Within r2SCAN+rVV10, Ho$_2$Mg (No. 63) is found to have a mean atomic volume of 27.8 Å³ per atom. Within r2SCAN+rVV10, ordered MgTe$_{0.25}$Se$_{0.75}$ (No. 215) is found to have a mean atomic volume of 27.8 Å³ per atom. Within r2SCAN+U, RbO$_3$ (No. 14) is found to have a mean atomic volume of 17.7 Å³ per atom. Cu$_2$AlBSe$_4$ (No. 82) was studied in HSE06, where its mean atomic volume equals 19.4 Å³ per atom. Ag$_2$InF$_6$ (No. 150) was studied in r²SCAN, where its mean atomic volume equals 15.2 Å³ per atom. Within r2SCAN+rVV10, TlRhTe$_2$ (No. 166) is found to have a mean atomic volume of 26.3 Å³ per atom. Experimentally, MnNi3 (Pm-3m) has a volume of 11.60 Å³/atom (diffraction). Within r²SCAN, L12 MnNi$_3$ (No. 221) is found to have a mean atomic volume of 11.2 Å³ per atom. Within r²SCAN, CuNi$_4$S$_8$ (No. 216) is found to have a mean atomic volume of 16.3 Å³ per atom. PdTe5 (P-3m1) was studied in r²SCAN, where its mean atomic volume equals 28.7 Å³ per atom. Within r²SCAN, Cs$_3$(CO$_3$)F (No. 167) is found to have a mean atomic volume of 22.6 Å³ per atom. LiNb2O5 (P1) was studied in r2SCANh, where its mean atomic volume equals 11.3 Å³ per atom. Sc$_3$CrO$_6$ (No. 148) was studied in r2SCAN+U, where its mean atomic volume equals 11.4 Å³ per atom. Within r²SCAN, Mn$_3$Al$_5$ (No. 123) (spin polarisation off) is found to have a mean atomic volume of 12.7 Å³ per atom. Within r2SCAN+rVV10, GaGeTe$_3$ (No. 162) is found to have a mean atomic volume of 29.9 Å³ per atom. Within r2SCAN+U, Gd$_3$CuO$_6$ (No. 148) is found to have a mean atomic volume of 13.9 Å³ per atom. Experiment gives Lu2Ge2O7 (P41212) a volume of 12.57 Å³/atom (diffraction). Within r2SCAN+U, pyrochlore Lu$_2$Ge$_2$O$_7$ is found to have a mean atomic volume of 10.7 Å³ per atom. Pr2ZnBi4 (P-4m2) was studied in r²SCAN, where its mean atomic volume equals 30.2 Å³ per atom. Experimentally, Sr2Nb2O7 (Cmc21) has a volume of 13.58 Å³/atom (diffraction). Sr$_2$Nb$_2$O$_7$ (No. 36) was studied in r²SCAN, where its mean atomic volume equals 13.9 Å³ per atom. In experiments on La2Ni5C3 (P4/mbm), the volume is 13.98 Å³/atom (diffraction). La2Ni5C3 (P4/mbm) was studied in r²SCAN, where its mean atomic volume equals 13.8 Å³ per atom. Within r²SCAN, Lu2GeTe (R-3m) is found to have a mean atomic volume of 25.9 Å³ per atom. Within r2SCAN+U, MgV2O5 (Cmcm) is found to have a mean atomic volume of 12.6 Å³ per atom. Within r²SCAN, Ho$_4$RhIn (No. 216) is found to have a mean atomic volume of 25.8 Å³ per atom. Ti3Mn2In (P4/mmm) was studied in r²SCAN, where its mean atomic volume equals 15.0 Å³ per atom. Hf$_3$B$_4$ (No. 71) was studied in r²SCAN, where its mean atomic volume equals 11.6 Å³ per atom. Experimentally, ScBO3 (R-3c) has a volume of 9.93 Å³/atom (diffraction). calcite-type ScBO3 (R-3c) was studied in r²SCAN, where its mean atomic volume equals 10.0 Å³ per atom. Nd$_2$PbO (No. 122) was studied in HSE06, where its mean atomic volume equals 26.5 Å³ per atom. Ta$_3$Mo (No. 65) was studied in r²SCAN, where its mean atomic volume equals 17.4 Å³ per atom. Within r²SCAN, Na$_5$Gd$_4$Si$_4$O$_{16}$F (No. 82) is found to have a mean atomic volume of 12.4 Å³ per atom. Within HSE06+D3, In$_2$Se (No. 164) is found to have a mean atomic volume of 25.8 Å³ per atom. When InTe (Fm-3m) is measured, the volume is 29.22 Å³/atom (diffraction). InTe (No. 194) was studied in HSE06+D3, where its mean atomic volume equals 33.9 Å³ per atom. Li$_3$Ni$_4$TiO$_8$ (No. 12) was studied in r²SCAN, where its mean atomic volume equals 8.7 Å³ per atom. Within r2SCAN+rVV10, Ba$_5$CrN$_5$ (No. 12) is found to have a mean atomic volume of 24.4 Å³ per atom.